Simulation summary

| Crystal | Space group | Case | Method | Remark | Result | expt. |
|---|---|---|---|---|---|---|
| Cs3VTe3S | Pnma | - | r2SCAN+rVV10 | - | density 4.37 g/cm³; energy above competing phases 62 meV/atom; cohesive energy 3.33 eV/atom | - |
| Sc2Ti3Ni4ZnSn5 | Imm2 | - | DFT-r2SCAN | - | volume 18.3 Å³/atom | - |
| Pd2HfS6 | P3m1 | - | r2SCAN+rVV10 | - | bulk modulus 43 GPa | - |
| Tb7P2S6 | Fm-3m | - | r2SCAN, for the best-conducting or the mean polarisation | - | energy of the lowest plasmon for the best-conducting or the mean polarisation 1.78 eV | - |
| YMnFeO5 (yttrium manganese iron oxide) | Pbam | - | Boltzmann equation in r2SCAN+U | - | share of the lattice thermal conductivity that is tunnelling between modes at 300 K by the Boltzmann equation in r2SCAN+U 5.43 %; mean width of the phonons, as a share of their frequency, in r2SCAN+U at 300 K 1.4 % | - |
| MgMnV(BO3)2 | Pnn2 | - | DFT-r2SCAN | - | formation energy -2.51 eV/atom | - |
| Pb2Pt2O7 (lead platinum oxide) | Fd-3m | - | DFT-r2SCAN | - | volume 12.7 Å³/atom | - |
| BaNi4F12 (barium nickel fluoride) | I4/mmm | - | DFT-r2SCAN | - | formation energy -2.41 eV/atom | - |
| stannite Cu2CdSiTe4 | I-42m | temperature: 600, bands: hse06, carriers: holes, doping: 19 | strained cells' levels (r2SCAN, without spin-orbit coupling) | - | holes' deformation potential 2.1 eV | - |
| In2C3Te3(0001) surface | P3m1 | - | r2SCAN+rVV10 | - | surface energy 0.14 J/m2 | - |
| Sr6Mn5O16 (strontium manganese oxide) | Cmce | - | r2SCAN+U | - | largest atomic moment 2.53 μB; magnetisation 0.00 T; lead of parallel spins over the best other order -49 meV per magnetic atom | - |
| Ag2AuSn5P6 (silver gold tin phosphide) | I-42m | temperature: 900, bands: hse06, carriers: electrons, doping: 19 | strained cells' levels (r2SCAN, without spin-orbit coupling) | - | electrons' deformation potential 2.4 eV | - |
| Ba3Pb2Be4Ti4O17 | C2 | - | DFT-r2SCAN | - | density 6.20 g/cm³; energy above competing phases 63 meV/atom; cohesive energy 6.07 eV/atom | - |
| TlSe-type thallium indium disulfide | - | - | DFT-HSE06 | - | calculated band gap 1.40 eV | TlInS2 (C2/c): band gap 2.2 eV (indirect) |
| Ag2HgSiO4 | Fmm2 | - | DFT-r2SCAN | - | net magnetic moment 0.00 μB/atom | - |
| BaInH5 (barium indium hydride) | Pna2_1 | - | DFT-HSE06 | - | volume 14.3 Å³/atom | - |
| Nd2BiO2 (neodymium bismuth oxide) | I4/mmm | (101)-oriented surface | DFT-PBEsol | - | work function 3.82 eV | - |
| SnWO4 | P213 | - | DFT-r2SCAN | - | volume 16.6 Å³/atom | SnWO4 (Pnna): volume 13.65 Å³/atom (diffraction) |
| Sr3Sc2Si3O12(100) surface | Ia-3d | - | DFT-r2SCAN | may be polar | surface energy 1.62 J/m2 | - |
| Hf2Ir5InB2 | P4/mbm | - | DFT-r2SCAN | - | net magnetic moment 0.00 μB/atom | - |
| OsMo2Te4 (osmium molybdenum telluride) | P-1 | temperature: 300 | Boltzmann equation in r2SCAN+rVV10 | - | mean lattice thermal conductivity at 300 K by the Boltzmann equation in r2SCAN 7.48 W/(m K); lattice thermal conductivity in its worst direction at 300 K by the Boltzmann equation in r2SCAN 7.02 W/(m K); ratio of the best direction's lattice thermal conductivity to the worst's at 300 K by the Boltzmann equation in r2SCAN 1.12; mean width of the phonons, as a share of their frequency, at 300 K by the Boltzmann equation in r2SCAN 0.63 %; share of the lattice thermal conductivity that is tunnelling between modes at 300 K by the Boltzmann equation in r2SCAN 0.62 % | - |
| CsCuPTeSe2 | P2_1/c | temperature: 300, doping: 20 | DFT-r2SCAN | - | complexity factor with 10²⁰ electrons per cm³ at 300 K 1.7; ratio of the best axis's peak power factor with electrons at 300 K to the worst axis's at that doping 3.4; complexity factor with 10²⁰ holes per cm³ at 300 K 0.8; ratio of the best axis's peak power factor with holes at 300 K to the worst axis's at that doping 3.0 | - |
| HfZr2Ta2O11 (hafnium zirconium tantalum oxide) | Pnna | - | DFT-r2SCAN | - | calculated band gap 3.75 eV | - |
| hafnium oxysulfide(201) surface | P2_13 | - | DFT-r2SCAN | - | surface energy 1.14 J/m2 | - |